{"compound": "PbSnI4", "system": "atomically thin sheet", "method": "DFT (PBEsol)", "ionisation energy [eV]": 6.1}
{"compound": "InGaS2", "system": "sheet, -3% biaxial strain in its plane", "method": "r2SCAN meta-GGA", "calculated smallest valence-to-conduction band gap at the same k-point [eV]": 2.860}
{"compound": "LaRh2InSn", "space_group": "I4mm, tetragonal", "method": "DFT (PBE)", "E_f [eV/atom]": -0.5}
{"compound": "Zn3As2 (trizinc diarsenide)", "space_group": "Pn-3m, cubic", "system": "at 6 GPa", "method": "LAK", "remark": "doubtful", "DOS near EF (about ±0.2 eV) [states/eV per atom]": 0.097}
{"compound": "Mo6CuPt", "space_group": "Pm-3, cubic", "method": "PW91", "remark": "doubtful: it includes the strain energy of another functional's geometry", "E_f [eV/atom]": 0.0}
{"compound": "Ga2AlN3", "space_group": "P3m1, trigonal", "system": "under uniaxial strain of -3% in the [11-20] direction", "method": "DFT (PBEsol)", "strain averaged over the two transverse directions [%]": 0.722}
{"compound": "Li2TaNbO6", "space_group": "R3, rhombohedral", "system": "biaxially strained by +2% in the (0001) plane", "method": "GLLB-SC", "remark": "doubtful", "electron band mass [m0]": 1.82}
{"compound": "SnReTeO8", "space_group": "P3m1, trigonal", "method": "PBE+D3(BJ)", "ρ_calc [g/cm³]": 4.879, "⟨dNN⟩ [Å]": 1.825, "unit-cell edge length a [Å]": 5.964, "length of lattice vector c [Å]": 6.193, "average of the 4 shortest interatomic distances from the Re site [Å]": 1.758}
{"compound": "GeC", "space_group": "P3m1", "method": "DFT-LDA", "c33 [GPa]": 491.9, "c44 [GPa]": 146.4, "ν (Hill average)": 0.166, "hardness (Vickers, empirical estimate) [GPa]": 25.63, "longitudinal wave velocity of the polycrystalline aggregate [km s⁻¹]": 8.305, "polycrystalline transverse sound velocity [km s⁻¹]": 5.254}
{"compound": "MgZnSi2O6", "space_group": "Cm", "system": "+0.5% biaxial strain in the (100) plane", "method": "DFT (PBEsol)", "E(ε) − E(0) [meV per atom]": 0.446, "⟨σ∥⟩ (tension positive) [GPa]": 1.542}
{"compound": "Ta2WN3", "space_group": "R32, rhombohedral", "method": "SevenNet-l3i5 (machine-learned potential)", "bulk modulus [GPa]": 311}
{"compound": "anhydrite (calcium sulphate)", "space_group": "Cmcm, orthorhombic", "method": "HSE06@PBE", "calculated smallest valence-to-conduction band gap at the same k-point [eV]": 8.621}
{"compound": "ZrNb2N3", "space_group": "Immm, orthorhombic", "system": "biaxially strained by -1% in the (001) plane", "method": "DFT-LDA", "DOS near EF (about ±0.2 eV) [states/eV per atom]": 0.333}
{"compound": "ZrTiN2", "space_group": "P-6m2, hexagonal", "system": "biaxially strained by -0.75% in the (0001) plane", "method": "DFT (PBEsol)", "DOS near EF (about ±0.2 eV) [states/eV per atom]": 0.282, "E(ε) − E(0) [meV per atom]": 2.486, "⟨σ∥⟩ (tension positive) [GPa]": -4.614}
{"compound": "CdIn", "space_group": "Pmmn", "system": "-4.5% biaxial strain in the (001) plane", "method": "DFT (PBEsol)", "DOS near EF (about ±0.2 eV) [states/eV per atom]": 0.412, "⟨σ∥⟩ (tension positive) [GPa]": -0.995}
{"compound": "CsPbClI2", "space_group": "Pmmm, orthorhombic", "method": "DFT (PBE)", "directional harmonic mean hole mass ⟨1/mh*⟩⁻¹ [m0]": 0.547, "arithmetic mean of the Voigt and Reuss shear moduli [GPa]": 4.24, "Young's modulus E in the Hill approximation [GPa]": 11.61, "ν (Hill average)": 0.370, "longitudinal wave velocity of the polycrystalline aggregate [km s⁻¹]": 2.116}
{"compound": "TaRuSi", "space_group": "Ima2, orthorhombic", "system": "biaxially strained by -1% in the (001) plane", "method": "r2SCAN meta-GGA", "unit-cell edge length a [Å]": 7.190, "b-axis lattice constant [Å]": 11.04, "length of lattice vector c [Å]": 6.535, "ρ_calc [g/cm³]": 11.92, "⟨dNN⟩ [Å]": 2.495, "shortest Ta–X distance (X in the first shell) [Å]": 2.562, "observed": "TaRuSi (orthorhombic TiFeSi type, Ima2): a = 7.132, b = 11.292, c = 6.547 Å (300 K, powder XRD, on the paper's own axes)"}
{"compound": "K2VGe3O9", "space_group": "P6_3/m, hexagonal", "method": "r2SCAN meta-GGA", "calculated E_CBM − E_VBM over the mesh k-points only (may exceed the true Eg, taken as 0 if below 0.1 eV) [eV]": 0.64}
{"compound": "CuAu-ordered GaAlN2", "space_group": "P-4m2, tetragonal", "system": "+4.5% [110]/[001] shear strain", "method": "DFT (PBEsol)", "lowest zone-center optical phonon frequency (negative if imaginary) [1/cm]": 250.9, "relative permittivity εr (electronic contribution, averaged over directions)": 5.210, "observed": "Al0.5Ga0.5N (alloy, P63mc): electronic permittivity = 4.4 (film, in the basal plane, infrared ellipsometry)"}
{"compound": "Ba3ZrTi2O9", "space_group": "Cmmm, orthorhombic", "system": "under uniaxial strain of +0.8% in the [100] direction", "method": "PET-OMAD-S (machine-learned potential)", "E(ε) − E(0) [meV per atom]": 0.674, "uniaxial stress σ (positive in tension) [GPa]": 2.032}
{"compound": "AgTa3O8", "space_group": "Pmmn, orthorhombic", "method": "DFT (PBEsol)", "remark": "doubtful", "directional harmonic mean hole mass ⟨1/mh*⟩⁻¹ [m0]": 3.394}
{"compound": "NbBGe2", "space_group": "P3m1, trigonal", "method": "PET-OMat-S (machine-learned potential)", "arithmetic mean of the Voigt and Reuss shear moduli [GPa]": 32.12, "Young's modulus E in the Hill approximation [GPa]": 85.58, "c11 [GPa]": 127.1, "c12 [GPa]": 82.22, "c13 [GPa]": 37.95, "c33 [GPa]": 196.1}
{"compound": "TaPd5", "space_group": "F-43m", "method": "DFT (PBE)", "DOS near EF (about ±0.2 eV) [states/eV per atom]": 0.517}
{"compound": "HfZr2NbO8", "space_group": "Pmm2, orthorhombic", "method": "PET-OMat-S (machine-learned potential)", "mean atomic volume [Å³/atom]": 11}
{"compound": "BaLu2Zr", "space_group": "P-6m2, hexagonal", "method": "DFT (PBEsol)", "E_f [eV/atom]": 0.2}
{"compound": "InGa3Se4", "space_group": "P3m1, trigonal", "system": "biaxially strained by +2% in the (0001) plane", "method": "HSE06+D3(BJ)", "calculated smallest valence-to-conduction band gap at the same k-point [eV]": 0.915}
{"compound": "Ga3AlSb3As", "space_group": "Amm2, orthorhombic", "system": "biaxially strained by +2.4% in the (001) plane", "method": "CHGNet 0.3.0 (machine-learned potential)", "E(ε) − E(0) [meV per atom]": 2.959, "⟨σ∥⟩ (tension positive) [GPa]": 0.662}
{"compound": "NaCl-type lanthanum monosulphide", "system": "at 4.5 GPa", "method": "rSCAN", "DOS near EF (about ±0.2 eV) [states/eV per atom]": 0.442, "average band velocity magnitude at EF [10⁵ m/s]": 8.928}
{"compound": "Ga2O3 (gallia)", "space_group": "R-3, rhombohedral", "method": "DFT (PBEsol)", "ρ_calc [g/cm³]": 6.104, "⟨dNN⟩ [Å]": 1.918, "unit-cell edge length a [Å]": 5.040, "length of lattice vector c [Å]": 13.91, "average of the 6 shortest interatomic distances from the Ga site [Å]": 2.014, "observed": "Ga2O3 (α (corundum type), R-3c): density = 6.4762 g/cm³ (297 K, X-ray density)"}
{"compound": "InAlPAs", "space_group": "Cc", "method": "DFT (PBEsol)", "mean atomic volume [Å³/atom]": 24}
{"compound": "InAlSb2", "space_group": "R3m, rhombohedral", "system": "at 1 GPa", "method": "PET-MAD-S 1.6+D3(BJ) (machine-learned potential)", "mean atomic volume [Å³/atom]": 31}
{"compound": "Zn2CrGe2", "space_group": "Imm2", "method": "DFT (PBEsol)", "magnetic moment per atom [μB/atom]": 0.4}